DFT results

* rhombohedral Cu3Y3P4 (R-3m): DFT (r2SCAN) computed bandgap 0.00 eV
* tetragonal Sn2BeSi2O7 (P-42_1m): DFT (r2SCAN) volume 12.6 Å3/atom
* tetragonal Zr4MgN5 (I4/m): DFT (r2SCAN) bulk modulus K 243 GPa
* triclinic Sr3TeO6 (P-1): hybrid DFT (HSE06) E_f -2.37 eV per atom
* tetragonal ZnCd2BaTe4 (I-4): HSE06+D3 E_f -0.75 eV per atom
* monoclinic Ni16Ge14BAs (Pm): DFT (r2SCAN) elastic shear modulus 67 GPa, elastic modulus 175 GPa
* monoclinic CdAg2SiTe3Se (Cm), neutral Se-site vacancy (V_Se), Se-rich conditions: r²SCAN+rVV10 formation energy 2.10 eV
* CdSb2O4 (P42/mbc), carriers: electrons: hybrid DFT (HSE06) smallest HSE06 direct gap between the first and second conduction bands near the band edge (up to 5 eV) 0.27 eV
* monoclinic Hf26N35 (C2/m), H at an interstitial site (H_i): DFT (r2SCAN) binding energy of a single interstitial H atom 2.58 eV, relaxation volume Ω_rel of an interstitial hydrogen atom -0.4 Å3, M_tot(host cell + one H atom) − M_tot(host cell) -1.6 Bohr magnetons
* triclinic TiGa7AuMg15Ag8S32 (P1): r²SCANh computed bandgap 2.07 eV
* orthorhombic Fe2N (Pnnm): DFT (r2SCAN) largest local moment 2.60 Bohr magnetons, spontaneous magnetization 0.00 T, Fermi-level spin polarization magnitude 0.00 %, energy by which FM order is favored over the best competing order -27 meV per magnetic atom; vs lab value: Fe2N (Pbcn): ordered moment 0.06 μB (for Fe, average moment per Fe); Fe2N (ζ, Pbcn): saturation moment per atom 0.033 μB
* W5Si3 (P4/nmm): DFT (r2SCAN) volume 14.5 Å3/atom
* cubic Ni3Si (Pm-3m), (110) slab, spin polarisation off: DFT (r2SCAN) specific surface energy 2.55 J/m²
* BaRhSi (P4/nmm), elements: metals: DFT (r2SCAN) (remark: another defect is cheaper) formation energy E_f of the most favorable swap defect between two different elements 4.85 eV
* tetragonal SnAl4Sb2Te (P-42m): DFT (r2SCAN) elastic shear modulus 30 GPa, elastic modulus 74 GPa
* BaCdSiTe4 (I222): r²SCAN+rVV10 elastic shear modulus 15 GPa, elastic modulus 37 GPa
* orthorhombic AlZn7OF15 (Pmm2): an optimally tuned hybrid (PBE-based) tuned amount of Fock exchange in the short range 34.0 %, second central moment of the Wannier function used in the tuning procedure 0.87 Å²
* Sr32Ge7RuN32 (C2): r²SCANh net magnetic moment μ 0.00 μB per atom
* orthorhombic Al2HgCu2Te5 (C222), (011) slab: r²SCAN+rVV10 specific surface energy 0.46 J/m²
* KC2Sb (Immm): DFT (r2SCAN) E_f -0.25 eV per atom
* W3Ni4Pt2 (P21/m): DFT (r2SCAN) E_f -0.16 eV per atom
* perovskite UNaO3: DFT (r2SCAN) Wulff-shape surface energy Σγ_hkl A_hkl/ΣA_hkl 1.05 J/m², equilibrium morphology flatness 1.01, particle elongation (Gibbs–Wulff construction) 1.04, particle sphericity from the Wulff construction 0.93, formation energy E_f of 5 nm NPs -3.020 eV per atom
* rhombohedral Sr3GeO (R-3): DFT (r2SCAN) ρ 4.08 g cm⁻³, energy relative to competing phases 281 meV/atom, cohesive energy 3.74 eV per atom, D(E_F) 0.55 per eV per atom
* monoclinic Sn4CuNi2CoLi4 (P2_1/m): DFT (r2SCAN) elastic shear modulus 38 GPa, elastic modulus 96 GPa
* orthorhombic ScGd3O6 (Cmc2_1): DFT (r2SCAN) bulk modulus K 141 GPa
* monoclinic Al3GaOs2 (C2), (11-1) slab: r²SCAN+rVV10 (remark: may be polar) specific surface energy 2.46 J/m²
* Na6Sr4TaSbO12 (F222): DFT (r2SCAN) volume 13.8 Å3/atom
* hexagonal La2O3 (P6_3mc), spin polarisation off: DFT (r2SCAN) volume 16.7 Å3/atom; vs lab value: La2O3 (Ia-3): volume 18.62 Å³/atom (diffraction)
* tetragonal W8Ca7BaO32 (P-4): r²SCANh computed bandgap 5.58 eV
* KNa3GeNb2TeO12 (C2/m): DFT (r2SCAN) volume 13.4 Å3/atom
* layered perovskite IrSr2O4, (001) slab: DFT (r2SCAN) electron work function 2.25 eV
* orthorhombic CdMg3S4 (Cmmm), (021) slab: r²SCAN+rVV10 specific surface energy 0.59 J/m²